Computed values

Crystal & Symmetry & Case & measured & Functional & Remark & Cell volume per atom [Å3/atom] \\
\hline
YPb$_2$TaO$_6$ & Amm2 & +4.5% uniaxial strain along [010] & - & PW91 & - & 16.4 \\
CdHgZn$_2$S$_4$ & P3m1 & +1% biaxial strain in the (0001) plane & - & r²SCAN & - & 22.8 \\
NiCu$_2$Al & P2/m & - & - & LDA & - & 11.3 \\
Ca4ZnO5 & I4/mmm & - & - & PBE & - & 13.4 \\
Mn$_2$Co$_3$Ni$_3$ & P$\bar{4}$m2 & - & - & PBEsol & - & 10.5 \\
LiAgF$_2$ & Cm & -1.6% uniaxial strain along [100] & - & PBEsol & - & 11.5 \\
In2GaAlN4 & Pm & - & - & LDA & - & 12.9 \\
Re$_2$Cr & P$\bar{3}$m1 & - & - & LDA & - & 13.5 \\
Sn$_2$SSe & Pmm2 & - & - & PET-OMat-S (machine-learned potential) & - & 26.8 \\
InGa$_3$Al$_3$N$_7$ & Cm & - & - & PET-OMAD-S (machine-learned potential) & - & 11.5 \\
Mg$_2$ZrTiO$_6$ & P4/mmm & at 5 GPa & - & CHGNet 0.3.0 (machine-learned potential) & - & 12.3 \\
Cu$_2$TeSe & P$\bar{6}$m2 & - & - & PBE+U & - & 19.4 \\
PtHg & P4/mmm & - & volume 16.88 Å³/atom (diffraction) & PET-OMat-S (machine-learned potential) & - & 18.2 \\
CsCl-type TlI & - & - & volume 36.99 Å³/atom (diffraction) & WC & - & 34.8 \\
FeB-type HfSi & - & - & volume 16.97 Å³/atom (diffraction) & PET-OMat-S (machine-learned potential) & - & 17.2 \\
HfSn$_3$S$_7$Se & Pm & +2% uniaxial strain along [100] & - & optB88-vdW & - & 24.1 \\
normal spinel Mg2SnO4 & Fd-3m & - & - & PET-MAD-S 1.6 (machine-learned potential) & - & 11.3 \\
K$_2$Na$_4$Ni$_2$O$_5$ & P4$_2$/mnm & - & - & PBE+U & - & 16.2 \\
LiNbO3-type MgSiO$_3$ & - & +1.2% biaxial strain in the (0001) plane & unstrained MgSiO3 (Pbca): volume 10.41 Å³/atom (diffraction) & PBE & - & 8.8 \\
RuSe$_2$ & Pa$\bar{3}$ & - & volume 17.41 Å³/atom (diffraction) & r2SCAN+rVV10 & - & 17.6 \\
Pb$_2$ZrTiO$_6$ & P4mm & - & - & BLYP & doubtful: it relaxed to a cell whose proportions differ from the given one's by over 8% & 15.5 \\
CdAs & Fm-3m & - & - & PBE & - & 22.5 \\
GaPb$_3$ & Fm$\bar{3}$m & - & - & LDA & - & 26.8 \\
Cd$_2$SSe & P3m1 & +1% uniaxial strain along [11-20] & - & PBEsol & - & 26.3 \\
K4Cd2CS2 & P4/mmm & at 1.5 GPa & - & PET-OMat-S (machine-learned potential) & - & 26.2 \\
Sn$_3$SiGe$_4$ & P3m1 & -1.5% biaxial strain in the (11-20) plane & - & PBE+SOC & - & 27.6 \\
In$_5$P$_3$As$_2$ & Cm & -0.5% uniaxial strain along [001] & - & PET-OMAD-S (machine-learned potential) & - & 26.4 \\
WSnS4 & Imma & - & - & r²SCAN & - & 22.9 \\
alpha-MnS & Fm-3m & at 6 GPa & MnS (Fm-3m) at ambient pressure: volume 17.82 Å³/atom (diffraction) & SevenNet-l3i5 (machine-learned potential) & not the ground state & 15.2 \\
ReO3-type WO$_3$ & - & +0.75% biaxial strain in the (110) plane & unstrained WO3 (P21/c): volume 13.24 Å³/atom (diffraction) & rVV10 & - & 14.4 \\
Mg$_3$Zn$_2$O$_5$ & C2/m & +3% uniaxial strain along [001] & - & PBEsol & - & 9.7 \\
HfZr$_2$CN$_2$ & C2 & C2 order with 50% unlike pairs & - & PBE & - & 12.3 \\